Computed values

| Crystal | Space group | System | expt. | Theory | Theoretical band gap [eV] |
|---|---|---|---|---|---|
| GaAlAsSb (11-20) surface | P3m1 | 4.2 Å thin film | - | LDA | 1.5 |
| AgScS2 | R3m | (11-20) surface, 7.5 Å film | - | PBEsol | 1.7 |
| ZrGeO4 | Cmmm | - | - | PBE | 1.4 |
| Ge5Si | P3m1 | - | - | r2SCAN+rVV10 | 0.4 |
| Mg4SeTe3 (11-20) surface | P3m1 | 4.5 Å thin film | - | PBE | 2.9 |
| Ga2O3 | - | slab model of the (0001) surface, approximately 9 Å thick | - | HSE06@PBE | 4.3 |
| LiBiCl4 | C2/m | sheet, 2 layers | - | HSE06@PBE | 3.8 |
| CdSnSbBi | R3m | - | - | PBEsol | 0.0 |
| rock-salt SnSe | Fm-3m | (001) surface, 12.0 Å film | bulk SnSe (α, Pnma): band gap = 0.86 eV | WC | 0.6 |
| AlSb | F-43m | (110) surface, 6.5 Å film | bulk AlSb (sphalerite, F-43m): band gap = 1.58 eV (300 K, indirect) | WC | 0.0 |
| GeO2 | P4_32_12 | - | GeO2 (rutile, P42/mnm): band gap = 4.6 eV (single crystal, spectroscopic ellipsometry) | PBE | 3.1 |
| HfZr2N3 (010) surface | Immm | 9.1 Å thin film | - | LDA | 0.0 |